With GGA-PBE, we obtain for a sheet of Sb2 Se1 Te2 (in-plane strain: +1.2%, biaxial) (remark: without LO-TO splitting) a highest zone-center phonon frequency of 174 cm-1. In experiments on unstrained TiO2 (anatase, I41/amd), the smallest direct gap is 3.5 eV. Calculations on TiO2 (Fm-3m) (on the lattice of ZrO2) with GW (G0W0@PBE) yield a calculated smallest direct gap of 2.263 eV. With r²SCAN, we obtain for trigonal Cd1 Hg1 S1 Se1 (P3m1) (remark: without LO-TO splitting) a highest zone-center phonon frequency of 272 cm-1. With PET-OMAD-S (machine-learned potential), we obtain for rhombohedral Al1 Cu2 Ir1 (R3m) (under an applied pressure of 7.5 GPa) a volume of 12.2 Å³/atom. Calculations on L10 TiGa (ε_[001] = -2.4%, uniaxial) with GGA-PBEsol yield a lowest optical phonon at the zone centre (negative if imaginary) of 208.0 cm⁻¹. When unstrained MgO (rock salt, Fm-3m) is measured, the band gap is 7.83 eV. Calculations on zinc-blende magnesium oxide (in the unit cell of ZnO) with HSE yield a calculated band gap of 5.29 eV. With LDA, we obtain for cubic niobium monoxide (NbO) (Pm-3m) (+1% (001) biaxial strain) a density of states within about 0.2 eV of the Fermi level of 0.389 states/eV per atom. Experiment gives BN (hexagonal (layered), P63/mmc) a smallest direct gap of 6.42 eV (film, 300 K, photocurrent excitation spectroscopy). With HSE03, we obtain for hexagonal boron nitride (BN) (P-6m2) (+1.5% [1-100]/[0001] shear strain) a calculated smallest direct gap of 5.571 eV. With GGA-PBE, we obtain for orthorhombic Ge2 Ni1 Pt1 (Pmc21) (-1.2% (001) biaxial strain) a longest distance from Ni to its first shell of neighbours of 2.544 Å and a strain normal to the (001) plane of 1.463 %. With GGA-PBEsol, we obtain for Ru2PbSi (P21) a density of states within about 0.2 eV of the Fermi level of 0.652 states/eV per atom. Calculations on RbKH4N2 (Pm) (+1.5% uniaxial strain along [100]) with PET-OMAD-S (machine-learned potential) yield a volume of 14.0 Å³/atom. When SiSe2 (Ibam) is measured, the density is 3.65 g/cm³. Calculations on SiSe2 (P21/c) with PBE+D3(BJ) yield a density of 4.003 g/cm³, a mean distance to the nearest neighbour of 2.292 Å, a lattice constant a of 6.414 Å, a lattice constant b of 8.056 Å, a lattice constant c of 6.147 Å and a β of the conventional cell of 103.6 °.